DFT results

* Pt5Rh6Ta (space group No. 65), Ag-on-Pt substitution (site 2 of 3), 1 in 15: DFT (r2SCAN) lattice constant a 3.890 Å, cell length b 11.66 Å, cell parameter along the c axis 7.756 Å, average distance from the dopant site to its 12 nearest neighbors 2.759 Å, per-atom volume change ΔV/V_0 0.255 %
* 3R-AgAlO2, Co-on-Al substitution, 1 in 16: hybrid DFT (HSE06) theoretical max. energy gap near E_F 2.793 eV, theoretical E_gap (HOMO-LUMO) 2.793 eV; vs experiment: undoped AgAlO2 (3-layer polytype, R-3m): band gap = 3.2 eV (powder, diffuse reflectance)
* O6RbScSe2 (space group No. 186), F-on-O substitution (4-fold site), 1 in 24: DFT (r2SCAN) ΔE_sub -0.5 eV
* MgO5SiV (space group No. 9): DFT (r2SCAN) lattice constant a 6.036 Å, cell length b 8.450 Å, cell parameter along the c axis 7.021 Å
* scheelite-type BaO4W (space group No. 88): hybrid DFT (HSE06) theoretical max. energy gap near E_F 6.277 eV, theoretical E_gap (HOMO-LUMO) 6.277 eV
* As2Cs3KNaRb (space group No. 156): hybrid DFT (HSE06) average volume per atom 42 Å3/atom
* CoCu2Al3 (space group P3m1): DFT (LDA) near-Fermi-level density of states (DOS, window half-width ≈ 0.2 eV) 0.516 states/eV per atom, degree of spin polarisation around E_F -3.97 %, largest on-site spin moment 0.423 Bohr magnetons
* AgAlCuSc (space group No. 216), neutral antisite Ag on the Al sublattice, 32-atom cell: DFT (r2SCAN) avg. 1NN radial relaxation around the defect (+ outward, − inward) 0.066 Å, maximum displacement of a host atom from its unrelaxed position 0.068 Å
* D03 Ta3W: optB88-vdW theoretical E_g 0.0 eV
* LaYInGa, (110) film, about 8 Å thick, with Sn for the outermost In: HISS+SOC near-Fermi-level density of states (DOS, window half-width ≈ 0.2 eV) 0.490 states/eV per atom
* In2MnSe6Zr2 (1 1 0) surface (space group No. 12), 10.9 Å film: hybrid DFT (HSE06) ionization potential 5.3 eV
* C2NTi9Zn3 (space group No. 164): DFT (r2SCAN) D_calc 5.234 g cm⁻³, ⟨d_NN⟩ 2.232 Å, lattice constant a 5.836 Å, cell parameter along the c axis 7.152 Å, average nearest-neighbor distance around N (CN = 6) 2.055 Å, average nearest-neighbor distance around C (CN = 6) 2.068 Å